| formula | symmetry | system | method | remark | computed band gap [eV] | observed |
|---|---|---|---|---|---|---|
| NbMo2 | P-3m1 | (10-10) surface, 3.9 Å film | r²SCAN | - | 0.0 | - |
| Pd₂NiTe₂ | Ibam | (010) facet, 16.9 Å thick | r²SCAN | - | 0.0 | - |
| Ni₆SiS₂ | I4mm | (100) facet, 5.2 Å thick | HISS | - | 0.0 | - |
| PdNiCu₂ | R-3m | (10-10) facet, 5.2 Å thick | HSE | - | 0.0 | - |
| In₃Ga₃P₂As₄ | Pm | - | optB86b-vdW | doubtful: the gap is so narrow that the bands may be crossed or inverted | 0.1 | - |
| Ti6Al2O | P-3m1 | (10-10) surface, 9.9 Å film | HSE | - | 0.0 | - |
| Ta₈Rh | I4/mmm | - | HSEsol | - | 0.0 | - |
| LuHOSe | P2₁/m | (010) facet, 5.8 Å thick | TASK | - | 3.9 | - |
| Ta₄Ru | I4/m | - | r²SCAN | - | 0.0 | - |
| GeO₂ | C2/m | (001) facet, 19.6 Å thick | HISS | - | 5.6 | bulk GeO2 (rutile, P42/mnm): band gap 4.68 eV (10 K, optical absorption) |
| Sc₂PBi | P6₃/mmc | (11-20) facet, 9.4 Å thick | HSEsol+SOC | - | 0.0 | - |
| orthorhombic gersdorffite (NiAsS) | - | (010) facet, 11.2 Å thick | r2SCAN+rVV10 | - | 0.0 | - |